Simulation summary

Crystal & Space group & Case & Theory & Remark & V/N [Å3/atom] & observed \\
\hline
Sc$_{4}$S$_{3}$O$_{4}$ & Amm2 & - & MACE-MPA-0+D3(BJ) (machine-learned potential) & - & 14.0 & - \\
Bi$_{4}$Se$_{4}$IBr$_{3}$ & Cm & - & rVV10 & - & 33.4 & - \\
Pb3InO & Pm-3m & - & HSE06 & - & 25.3 & - \\
Ba$_{4}$CdTe$_{5}$ & I4/mmm & - & PET-OMat-S (machine-learned potential) & - & 42.1 & - \\
In5P2As2Sb & I-4m2 & - & GFN1-xTB (tight binding) & - & 28.6 & - \\
β-Cu$_{2}$HgI$_{4}$ & I$\bar{4}$2m & - & r2SCAN & - & 33.4 & volume = 32.45 Å³/atom (diffraction) \\
AlPtCu4 & F-43m & - & PET-OMAD-S (machine-learned potential) & - & 12.5 & - \\
CaV$_{2}$O$_{6}$ & C2/m & - & PET-OMAD-S (machine-learned potential) & - & 14.8 & - \\
Bi$_{2}$GeSb$_{2}$Te$_{7}$ & P$\bar{3}$m1 & - & rVV10 & - & 34.0 & - \\
IrAgCu$_{2}$ & P4/mmm & at a pressure of 2.5 GPa & LDA & - & 12.9 & - \\
TaNbC & Fmmm & - & optB88-vdW & - & 13.1 & - \\
beta-Si$_{3}$N$_{4}$ & - & uniaxially strained by +1% along [0001] & PBEsol & - & 10.5 & unstrained Si3N4 (P63/m): volume = 10.39 Å³/atom (150 K, diffraction) \\
K4Na3LiS2Se2 & Fmm2 & - & LDA & - & 24.4 & - \\
ZrV2Mo3 & P2/m & - & PBEsol & - & 15.3 & - \\
CoPdNi2 & P4/mmm & - & r2SCAN-L & doubtful: the cell isn't fully relaxed & 12.0 & - \\
Mg$_{2}$Sc$_{6}$FeCo$_{3}$ & I4mm & - & r2SCAN & - & 18.3 & - \\
NaInSiF$_{6}$ & P312 & - & LDA & - & 14.6 & - \\
InGaV2O8 & C2/m & - & r2SCAN+D3(BJ)-ATM & - & 12.4 & - \\
In2AlGaN3As & Cm & - & PET-MAD-S 1.6 (machine-learned potential) & - & 15.6 & - \\
CH2As4 & Pm & - & vdW-DF3-opt1 & - & 17.1 & - \\
NbRh2Zn & Fmmm & - & r2SCAN & - & 14.6 & - \\
ZnCdSSe & Cm & -0.5% biaxial strain in the (001) plane & PBEsol & - & 23.3 & - \\
CaMgZn$_{2}$Al & I$\bar{4}$m2 & - & HSE06 & - & 21.2 & - \\
In$_{7}$P$_{5}$Sb$_{2}$ & R3m & - & PBEsol & - & 27.9 & - \\